Calculations on SnSiO4 (C2) with DFT (r2SCAN) yield a computed bandgap energy of 3.18 eV.
Calculations on K3HI2 (P4/mmm) (constrained to the Rb3HI2 lattice) with HSE06@PBE yield a computed bandgap energy of 4.16 eV.
Calculations on Ga4TeSe3 (P3m1) (+2.4% uniaxial strain along [11-20]) with PBE0@PBE yield a computed bandgap energy of 1.61 eV.
In the lab, LiCl (rock salt, Fm-3m) shows a band gap of 9.4 eV (mostly low-temperature values). Calculations on LiCl (P63mc) with HSE06@PBE yield a computed bandgap energy of 7.18 eV.
Calculations on AlGa2As3 (I-4m2) with HSE06@PBE yield a computed bandgap energy of 1.63 eV.
With PBE0@PBE, we obtain for Zn2CdMgTe4 (Cm) (biaxially strained by +2.25% in the (001) plane, cell otherwise fixed) a computed bandgap energy of 2.36 eV.
With RPBE, we obtain for Mg5S2Se2Te (R3m) a computed bandgap energy of 1.45 eV.
Experimentally, HgSO4 (Pmn21) has a band gap of 4.13 eV (298 K, UV-Vis-NIR transmittance). With TPSS, we obtain for HgSO4 (F-43m) a computed bandgap energy of 1.69 eV.